Computed values

PBE, unrelaxed gives LiCr2F6 in P4_2nm an avg. AM spin splitting (DFT-PBE) of 0.017 eV, a maximum altermagnetic spin splitting (PBE) of 0.05 eV, a PBE current spin polarization along the optimal direction of 28 % and a highest magnetic moment on any atomic site at the PBE level of 2.97 Bohr magnetons.

DFT-r2SCAN gives SrMnN in P4/nmm a mean atomic volume of 18.6 Å³/atom.

DFT-PBE gives FeCoP in Pnma a volumetric mass density of 7.42 g/cc, an energy relative to competing phases of -29 meV per atom, a cohesive energy of the solid of 5.03 eV per atom and a total DOS at the Fermi energy of 0.25 per eV per atom.

r2SCAN+rVV10 gives LaCdSbO in P4/nmm a bulk modulus of 65 GPa.

DFT-r2SCAN predicts that NaFe4ScO8 in R3m has a net magnetization of 0.00 Bohr magnetons per atom.

r2SCAN+rVV10 gives Eu2AgAlSn2 in P3m1 a volumetric mass density of 7.37 g/cc, an energy relative to competing phases of 17 meV per atom, a cohesive energy of the solid of 3.70 eV per atom and a total DOS at the Fermi energy of 0.27 per eV per atom.

r2SCAN+rVV10 predicts that γ-chromium oxyhydroxide in Cmc2_1 has a net magnetization of 0.00 Bohr magnetons per atom.

r2SCAN+U+rVV10 predicts that calcium ferrite in P2_1/m has a net magnetization of 0.00 Bohr magnetons per atom.

DFT-r2SCAN predicts that Hf5Rh4Au2Sn6 in Cm has a total DOS at the Fermi energy of 0.67 per eV per atom.

r2SCAN+rVV10 fit to orders, Monte Carlo gives CrAt3 in R-3 a Curie temperature T_C by total-energy mapping of 124 K.

DFT-r2SCAN predicts that ThTi2N4 in Pmmn has a formation energy from the elements of -1.71 eV per atom.

Experiment gives LiScSi2O6 (C2/c) a volume of 11.01 Å³/atom (diffraction). DFT-PBE predicts that LiScSi2O6 pyroxene in C2/c has a mean atomic volume of 11.4 Å³/atom.

r2SCAN0 predicts that RaSr2Cl6 in Immm has a theoretical bandgap of 7.52 eV.

DFT-PBE gives barium pyrophosphate in C2/m a theoretical bandgap of 4.77 eV.

HSEsol predicts that LiAl2Te3I in Cm has a formation energy from the elements of -0.76 eV per atom.

DD-r2SCANH with spin-orbit coupling predicts that CaHfN2 in P63/mmc has a theoretical bandgap of 1.80 eV.

DFT-HSE06 gives BaSiH3 in C2/m an energy relative to competing phases of 50 meV per atom.

Experimentally, LiBO2 (P21/c) has a volume of 9.26 Å³/atom (diffraction). DFT-HSE06 gives lithium metaborate in P4_12_12 a mean atomic volume of 7.2 Å³/atom.

DFT-r2SCAN gives LiLuOF2 in P21/m a theoretical bandgap of 5.33 eV.

DFT-r2SCAN gives OsIrB2 in Imm2 a net magnetization of 0.00 Bohr magnetons per atom.

r2SCAN+U gives CrO(SO4) in P-1 a formation energy from the elements of -1.69 eV per atom.

DFT-PBE predicts that Ca2Ir5B4 in Fmmm has a mean atomic volume of 14.0 Å³/atom.

DFT-HSE06 gives Ba2ThTiO6 in Fm-3m a theoretical bandgap of 4.43 eV.

r2SCAN+U predicts that CoFe2TcO6 in R3 has a mean atomic volume of 10.4 Å³/atom.